Computed values

DFT-LDA predicts that Y3ScGeBiTe2 [Pm, monoclinic] has a calculated electronic band gap of 0.00 eV.
r2SCAN meta-GGA gives Ni3Ag3Sn2 [P4mm] (-2.4% biaxial strain in the (001) plane) a volume of 15.6 Å^3/atom.
TM gives HfTi2Te6 [P-31m, trigonal] a calculated electronic band gap of 0.00 eV.
r2SCAN meta-GGA predicts that Pb2HgSnTeSe3 [Pm, monoclinic] (under 6 GPa pressure) has an electronic density of states near the Fermi level (within about 0.2 eV) of 0.163 states/eV per atom.
HSE06 hybrid DFT predicts that Hg3Zn2Se5 [Cm] has a formation enthalpy of -0.52 eV/atom.
r2SCAN meta-GGA gives Ag3In [I4/mmm] (+0.8% uniaxial strain along [001]) a volume of 18.4 Å^3/atom. In experiments on unstrained Ag3In (Pm-3m), the volume is 17.79 Å³/atom (diffraction).
PET-MAD-S 1.6 (machine-learned potential) gives BeSiN2 [Pca2_1, orthorhombic] a formation enthalpy of -1.32 eV/atom.
r2SCAN meta-GGA gives Si5Ge3C2 [Cm, monoclinic] a calculated electronic band gap of 0.00 eV.
rev-vdW-DF2 predicts that VTiNbS6 [Cm, monoclinic] (-1.5% [010] uniaxial strain) has a longest Ti bond length in the first coordination shell of 2.485 Å and an avg. transverse strain εT of 0.361 %.
DFT (PBEsol) predicts that Mg5La [P4/mmm, tetragonal] has a formation enthalpy of -0.04 eV/atom.
r2SCAN meta-GGA gives SrLi2Pd [Cmcm] a volume of 23.6 Å^3/atom.
r2SCAN meta-GGA predicts that Pd3Pt3Al8 [P2/m, monoclinic] has an electronic density of states near the Fermi level (within about 0.4 eV) of 0.255 states/eV per atom.
EAM (force field) predicts that L1₁-ordered PtCu (-1% [11-20] uniaxial strain) has a volume of 12.8 Å^3/atom.
BEEF-vdW predicts that Fe5Pb [P-3m1] has a magnetic moment per atom of 2.04 Bohr magnetons per atom.
r2SCAN meta-GGA gives PdCu2Te6 [P-31m, trigonal] (biaxially strained by +1% in the (0001) plane) an electronic density of states near the Fermi level (within about 0.2 eV) of 0.503 states/eV per atom, a ΔE vs. the undeformed cell of 1.480 meV per atom and an average in-plane normal stress (+ tensile, − compressive) of 1.102 GPa.
r2SCAN meta-GGA gives Ti4NiAg [P4/mmm, tetragonal] (biaxially strained by -1% in the (110) plane) a lattice constant a of 2.973 Å, a c lattice constant of 10.62 Å, a volumetric mass density of 6.330 g/cm^3, a mean nearest-neighbour distance of 2.686 Å, a minimum distance from Ti to its nearest neighbors of 2.576 Å and a longest Ti bond length in the first coordination shell of 3.039 Å.
HLE16 gives C5H4Br2OS2 [C2/c] (at 2 GPa) a CBM effective mass of 1.89 m0.
r2SCAN+rVV10 predicts that ScGeSbS4 [R3m, rhombohedral] has a CBM effective mass of 0.96 m0.
DFT-LDA gives B3 MgSe a calculated Eg (direct) of 2.325 eV. Experimentally, MgSe (F-43m) has a band gap of 4.05 eV (zinc blende, 300 K).
r2SCAN+D3(BJ) predicts that CS2 [Pnma, orthorhombic] (remark: doubtful) has a CBM effective mass of 1.47 m0.
r2SCAN meta-GGA predicts that In4SiGeS10 [P1, triclinic] has a lattice constant a of 7.298 Å, a lattice parameter b of 7.540 Å, a c lattice constant of 10.07 Å, a volumetric mass density of 3.262 g/cm^3 and a mean nearest-neighbour distance of 2.253 Å.
r2SCAN meta-GGA predicts that higher manganese silicide Mn4Si7 (+0.8% [001] uniaxial strain) (remark: doubtful) has a mean high-frequency relative permittivity of 25.41 and a directionally averaged long-wavelength refractive index of 5.041.
DFT (PBEsol) gives CaNi3Si2 [P6/mmm] a volume of 13.7 Å^3/atom.
DFT (PBEsol) predicts that BaMgCdGa2 [F222, orthorhombic] (in the unit cell of BaMgZnGa2) has an electronic density of states near the Fermi level (within about 0.4 eV) of 0.444 states/eV per atom.
evGW@r2SCAN predicts that C6H4F8N2O6 [P-1, triclinic] (biaxially strained by -0.8% in the (100) plane) has a calculated electronic band gap of 10.34 eV.
DFT-LDA predicts that Pb2CdS3 [I4/mmm] (+1% biaxial strain in the (110) plane) has a ΔE vs. the undeformed cell of 2.299 meV per atom and an average in-plane normal stress (+ tensile, − compressive) of 1.548 GPa.
HSE06 hybrid DFT gives Sr3V2O8 [R-3m] (+3% biaxial strain in the (0001) plane, other dimensions held) a mean nearest-neighbour distance of 1.888 Å, a minimum distance from Sr to its nearest neighbors of 2.435 Å and a longest Sr bond length in the first coordination shell of 2.979 Å.
HSEsol gives φ-AgIn2 (+0.5% [110] uniaxial strain) (remark: doubtful: the k-mesh, or the interpolation on it, may be too coarse) a ΔE vs. the undeformed cell of 0.074 meV per atom and a uniaxial stress (tension positive) of 0.003 GPa.
DFT (PBEsol) predicts that CrNi7 [P4/mmm] (remark: doubtful) has a maximum local spin moment of 0.678 μB.
HSE03 gives Ni2Se [Cmcm, orthorhombic] an electronic density of states near the Fermi level (within about 0.2 eV) of 0.600 states/eV per atom.
SCAN predicts that Ba2ZrHfO6 [P4/mmm] has a volume of 14.6 Å^3/atom.
DFT (PBEsol) predicts that K2InBiCl6 [R3, rhombohedral] has a calculated electronic band gap of 2.09 eV.